DFT results

PBEsol gives Ga2NP in P3m1 (at 10 GPa) a volume per atom of 14.4 Å3/atom. PET-MAD-S 1.6 (machine-learned potential) predicts that hafnium zirconium oxide (Hf3ZrO8) in P-4m2, tetragonal (biaxially strained by +1.6% in the (100) plane) has a volume per atom of 11.4 Å3/atom. PBE+D3(BJ) predicts that hafnium tetrachloride in P2/c, monoclinic has a volume per atom of 27.3 Å3/atom. As measured, it has a volume of 27.35 Å³/atom (diffraction). LDA gives hawleyite (cadmium(II) sulfide) a volume per atom of 24.1 Å3/atom. In experiments on it, the volume is 24.81 Å³/atom (diffraction). MACE-MPA-0 (machine-learned potential) gives Pb2RuNbO6 in P4/mmm (-2% biaxial strain in the (001) plane) a volume per atom of 13.3 Å3/atom. PET-OMAD-S (machine-learned potential) predicts that In4GaNAs4 in I-4m2, tetragonal has a volume per atom of 24.1 Å3/atom. r2SCAN gives Sn2GeTe3 in P-3m1, trigonal (biaxially strained by -1% in the (11-20) plane) a volume per atom of 30.1 Å3/atom. rigid-ion Morse (force field) gives magnesium orthosilicate in C2/m, monoclinic (at p = 7.5 GPa) a volume per atom of 10.3 Å3/atom. Experimentally, Mg2SiO4 (Pnma) at ambient pressure has a volume of 10.34 Å³/atom (diffraction). rev-vdW-DF2 predicts that boron arsenide in P-6m2, hexagonal has a volume per atom of 18.4 Å3/atom. In experiments on BAs (F-43m), the volume is 13.63 Å³/atom (diffraction). GFN1-xTB (tight binding) gives SnSi2Ge3 in P3m1, trigonal (-1.5% uniaxial deformation along [1-100]) a volume per atom of 24.7 Å3/atom. r2SCAN predicts that InGaSeTe in Ima2 has a volume per atom of 28.6 Å3/atom. PET-OMAD-S (machine-learned potential) predicts that LiH in Fm-3m has a volume per atom of 7.8 Å3/atom. When it is measured, the volume is 8.45 Å³/atom (diffraction). PBEsol gives Fe5Co3Ni2 in Cmmm (+1% biaxial strain in the (001) plane) a volume per atom of 10.8 Å3/atom. r2SCAN gives Cu3NbSe2S2 in Cmm2, orthorhombic a volume per atom of 21.6 Å3/atom. PBE gives cubic Laves phase ZrCo2 (FM ordering) a volume per atom of 13.6 Å3/atom. When ZrCo2 (Fd-3m) is measured, the volume is 13.89 Å³/atom (diffraction). LDA predicts that Pb6SeS5 in C2/m, monoclinic (biaxially strained by -1.5% in the (010) plane) has a volume per atom of 24.5 Å3/atom.